First-principles data

[r²SCAN] NiTe (nickel monotelluride), two-dimensional structure, 2L, θ = 180°, Te atop Ni: work function φ = 4.74 eV
[GGA-PBEsol] KNbO3 (space group P4mm): atomic volume = 12.8 Å^3/atom [measured: volume = 12.98 Å³/atom (diffraction)]
[PET-MAD-S 1.6 (machine-learned potential)] NbAs (niobium monoarsenide) (space group I4_1md): atomic volume = 17.6 Å^3/atom [measured: volume = 17.39 Å³/atom (diffraction)]
[PET-OMat-S (machine-learned potential)] InCl (indium monochloride) (space group Fm-3m): heat of formation = -0.95 eV/atom [measured: InCl (P213): formation enthalpy = -44.5 kcal/mol (298 K)]
[r2SCAN-L] Pd3CuIn intermetallic (space group C2/c): mean density of states in a window of roughly ±0.4 eV centred on E_F = 0.397 states/eV per atom
[PET-MAD-S 1.6 (machine-learned potential)] Rh6IrPt (space group P4/nmm), 2 + 2 superlattice: atomic volume = 14.0 Å^3/atom
[RPA@r2SCAN] antifluorite dimagnesium silicide (remark: doubtful: it includes the strain energy of another functional's geometry): heat of formation = -0.23 eV/atom [measured: formation enthalpy = -0.2197 eV/atom (cubic)]
[GGA-PBEsol] LaCo2BC (space group I4mm): density = 7.556 g/cm^3, mean NN distance = 2.135 Å, unit-cell edge length a = 3.430 Å, c-axis lattice parameter = 10.45 Å, average nearest-neighbor distance around La (CN = 22) = 3.156 Å
[SCAN] D022 titanium trialuminide (remark: doubtful: it includes the strain energy of another functional's geometry): heat of formation = -0.42 eV/atom [measured: formation enthalpy = -145.2 kJ/mol (from fcc Al and alpha-Ti)]
[r²SCAN] PuRh3B2 (plutonium rhodium boride) (space group P6/mmm): net magnetic moment μ = 0.92 μ_B/atom
[HSE06] MoPt2-type VPt2 (space group Immm): bulk modulus K = 278 GPa
[r²SCAN] Ti3Nb intermetallic (space group Pmmn): unit-cell edge length a = 4.714 Å, b = 5.623 Å, c-axis lattice parameter = 5.261 Å, density = 5.632 g/cm^3, mean NN distance = 2.760 Å, average nearest-neighbor distance around Nb (CN = 12) = 2.925 Å
[GGA-PBEsol] NdPt2SiGe (space group I4mm), 1/1 superlattice: heat of formation = -0.94 eV/atom
[PBEsol+D3] Ga2SnBi2 intermetallic (space group I4/mmm): reflectivity R(λ = 589 nm) = 84.06 %, n(589 nm) = 1.911, extinction coefficient k at 589 nm = 6.282, n(193 nm) = 0.349, extinction coefficient k at 193 nm = 2.128
[r²SCAN] ZnCdC2N4 (space group P-3m1), 3/3 superlattice: density = 4.481 g/cm^3, mean NN distance = 1.492 Å, unit-cell edge length a = 3.391 Å, c-axis lattice parameter = 28.78 Å, average nearest-neighbor distance around Cd (CN = 6) = 2.336 Å, average nearest-neighbor distance around Zn (CN = 6) = 2.228 Å
[AM05] Sc2Ir4SnGe (scandium iridium tin germanide) (space group P4/mmm), 1/1 superlattice: calculated band gap = 0.00 eV
[r²SCAN] Ba2AlGaSn2H2 (space group P3m1), 1 + 1 superlattice (remark: doubtful: two programs disagree under PBEsol): hole conductivity effective mass (directional harmonic mean) = 0.125 m₀
[HSE06] CaMgSn2O6 (space group C2/m), 2 + 2 superlattice (remark: doubtful): hole conductivity effective mass (directional harmonic mean) = 2.881 m₀
[TPSS] Ru2Ni4Al2C (ruthenium nickel aluminum carbide) (space group P4/mmm) (remark: doubtful: it includes the strain energy of another functional's geometry): heat of formation = -0.27 eV/atom
[TASK] Ta2Pd (space group P4/nmm): mean density of states in a window of roughly ±0.4 eV centred on E_F = 0.718 states/eV per atom
[rVV10] joséite-B (Bi4Te2S): calculated band gap = 0.00 eV
[HSE06+BSE] BaPbTi2O6 (space group P4mm), 1 + 1 superlattice (remark: doubtful: differences from other cells or methods may come from unequal k-meshes, smearings or other settings): reflectivity R(λ = 589 nm) = 18.77 %, n(589 nm) = 2.529
[GGA-PBEsol] HfZrTiRuN4 (space group Pm), 2/2 superlattice: heat of formation = -1.37 eV/atom
[r²SCAN] RhAl2Cu2 (space group P4/n), 2 + 2 superlattice: heat of formation = -0.44 eV/atom